Crystal, Symmetry, System, observed, Theory, Remark, Result
Al2AsP, R3m, -, -, DFT-r2SCAN, -, computed minimum direct band gap 2.625 eV
GaSb, I-4m2, -2.25% uniaxial strain along [110], -, DFT (LDA), -, "electronic density of states near the Fermi level (within about 0.2 eV) 0.382 states/eV per atom; average electron speed at the Fermi level 12.18 10⁵ m/s; σ (uniaxial, tension positive) -2.686 GPa"
Li2AgPd, Fm-3m, -, -, PET-MAD-S 1.6 (machine-learned potential), -, V/N 14.0 Å³/atom
Cr2PI, Pmn21, "+2% uniaxial strain along [001], other dimensions held", -, DFT-PBE, -, average distance from each atom to its closest neighbor 2.567 Å; shortest Cr–neighbor distance in the first coordination shell 2.401 Å; longest Cr–neighbour distance in the first coordination sphere 2.477 Å
AlMoRuAu, F-43m, at 2 GPa, -, SCAN, -, electronic density of states near the Fermi level (within about 0.2 eV) 0.696 states/eV per atom; average electron speed at the Fermi level 2.351 10⁵ m/s
PdAu7, Cmmm, -3% uniaxial strain along [100], -, EAM (force field), -, "energy relative to the unstrained structure 5.096 meV per atom; σ (uniaxial, tension positive) -3.502 GPa"
4H-Ge, P63/mmc, -, "Ge (Fd-3m): volume 22.64 Å³/atom (298 K, diffraction)", BLYP, -, V/N 25.7 Å³/atom
VPtSi, F-43m, -, -, DFT-PBE, -, V/N 16.5 Å³/atom
Eu3La3Al22, Cm, -, -, PBE+U, -, formation energy from the elements -0.32 eV/atom
PdPtSbPb, P3m1, -, -, PET-MAD-S 1.6 (machine-learned potential), -, formation energy from the elements -0.38 eV/atom
ReMoO6, -, "sheet, on the lattice of WMoO6", -, DFT-PBE, -, average distance from each atom to its closest neighbor 1.812 Å; geometric thickness (center to center of the outermost atoms) 6.344 Å; mean Re-site bond distance (CN = 5) 1.879 Å
wurtzite BAs, -, -, "BAs (zinc blende, F-43m): highest zone-centre phonon 698 cm⁻¹ (single crystal, 294 K, Raman spectroscopy)", DFT-PBE, without LO-TO splitting, highest optical phonon frequency at Γ 685 1/cm
Cu4PbP10, R3m, -, -, PET-MAD-S 1.6 (machine-learned potential), -, formation energy from the elements -0.18 eV/atom
cubic LaAlO3, -, +1.5% uniaxial strain along [110], unstrained LaAlO3 (Pm-3m): volume 11.08 Å³/atom (diffraction), PBE+D3(BJ), -, V/N 11.0 Å³/atom
LiFeP2O7, P21, -3% uniaxial strain along [001], unstrained LiFeP2O7 (P21): volume 11.51 Å³/atom (diffraction), DFT-PBE, not the ground state, V/N 12.2 Å³/atom
Ba2TiMnO6, Fm-3m, -, -, DFT-PBEsol, not the ground state; doubtful, harmonic mean of the directional hole effective masses 3.191 m0